MACE-MPA-0 (machine-learned potential) predicts that Ru2CoNi2Si10 (space group R3m) (at 12 GPa) has a volume per atom of 13.2 Å³ per atom.
DFT (PBE) gives ZrO2 (space group P42/nmc) (+1% uniaxial strain along [001]) a volume per atom of 11.5 Å³ per atom. Experiment gives unstrained ZrO2 (P42/nmc) a volume of 11.16 Å³/atom (diffraction).
DFT (PBE) gives α-NaAsF₆ (remark: doubtful) a volume per atom of 13.9 Å³ per atom.
LAK predicts that ordered Sc₀.₅In₀.₅N (space group P4/mmm) (+1% uniaxial strain along [110]) has a volume per atom of 12.4 Å³ per atom.
DFT (PBEsol) predicts that ordered Ge₀.₅Si₀.₅O₂ (space group F-43m) has a volume per atom of 18.9 Å³ per atom.
DFT (PBEsol) predicts that ZrCo₆SiGe₅ (space group P6mm) (-3% biaxial strain in the (0001) plane) has a volume per atom of 12.0 Å³ per atom.
DFT (PBE) predicts that ordered Zr₀.₇₅Ti₀.₂₅N (space group Pmmm) (-1.6% biaxial strain in the (010) plane) has a volume per atom of 11.3 Å³ per atom.
r2SCAN meta-GGA gives NbHfCN (space group P4/mmm) a volume per atom of 11.4 Å³ per atom.
SevenNet-0 (machine-learned potential) predicts that Ca₄As₂S (space group P3m1) has a volume per atom of 36.7 Å³ per atom.
SevenNet-l3i5 (machine-learned potential) gives ordered ScGa₀.₅Al₀.₅O₃ (space group P-6m2) a volume per atom of 11.0 Å³ per atom.
DFT (PBEsol) predicts that AgLi₅Cl₆ (space group P-3m1) (-4.5% uniaxial strain along [1-100]) has a volume per atom of 16.6 Å³ per atom.
r2SCAN meta-GGA predicts that ordered HgS₀.₈Te₀.₂ (space group I-4m2) (+1% biaxial strain in the (100) plane) has a volume per atom of 28.2 Å³ per atom.
DFT (PBE) gives ordered In₀.₅Ga₀.₅P₀.₅Sb₀.₅ (space group P3m1) (at 6 GPa) a volume per atom of 25.8 Å³ per atom.
LAK predicts that WC-type MoN (space group P-6m2) has a volume per atom of 10.4 Å³ per atom. Measurements on MoN (P63mc) find a volume of 10.01 Å³/atom (diffraction).
r2SCAN meta-GGA predicts that AlGaInAs₃ (space group P3m1) has a volume per atom of 24.7 Å³ per atom.
r2SCAN meta-GGA predicts that wurtzite CdSe (-1.2% biaxial strain in the (0001) plane) has a volume per atom of 28.6 Å³ per atom. Experimentally, unstrained CdSe (P63mc) has a volume of 28.05 Å³/atom (diffraction).